formula, symmetry, case, experiment, functional, cell volume per atom [Å³/atom]
Li₅Ni₃O₈, Cm, -, -, r²SCAN, 7.9
LiEuOSe, P4/nmm, -, -, r²SCAN, 17.8
LuCuGe, P6₃/mmc, no spin, -, r²SCAN, 17.9
K₂PdBi₂, Cmcm, -, -, GGA-PBE, 38.4
Rb₃Sc₃Sn₂Se₁₀, C2/m, -, -, r2SCAN+rVV10, 29.9
delafossite AgCrO₂, -, -, volume = 11.90 Å³/atom (diffraction), r2SCAN+U, 12.0
NaCdSb, Pnma, -, -, r2SCAN+rVV10, 26.4
LaGdCo₂O₆, Pmn2₁, -, -, r²SCAN, 10.9
Ag₂HgI₄, P-42m, -, volume = 36.41 Å³/atom (diffraction), r2SCAN+D4, 37.4
Rb₂TaBr₄F₂, C2/m, -, -, r2SCAN+rVV10, 28.6
Li2Cr3V2S8, P-3m1, -, -, r2SCAN+rVV10, 16.8
Li₁₃Pd₃, P4/nmm, -, -, r²SCAN, 16.0
Tl2ZnBr4, P21/m, -, -, r2SCAN+rVV10, 31.6
Li₄HgAs₂, C2/m, -, -, r²SCAN, 17.3
Li4Ni3H12, Im-3m, -, -, r²SCAN, 6.9
CaLu₄CoO₈, Pmc2₁, -, -, r2SCAN+U, 12.6
KCrO₂, P6₃mc, -, KCrO2 (R-3m): volume = 11.97 Å³/atom (diffraction), GGA-PBE, 12.3
Zr₂Pt₂BeSi, Pmc2₁, -, -, r²SCAN, 15.7
RaGe₃, R-3m, -, -, r²SCAN, 28.0
rhombohedral KNbO3, R3m, -, KNbO3 (P4mm): volume = 12.98 Å³/atom (diffraction), r²SCAN, 13.0
Na3Se, Pm-3m, -, -, GGA-PBE, 25.1
TlYbI₃, R-3, -, -, r²SCAN, 48.2
Hf₃Pd₂Si₃, Cmcm, -, -, GGA-PBE, 16.7
Li₅MnN₄, P-42m, -, -, r²SCAN, 10.5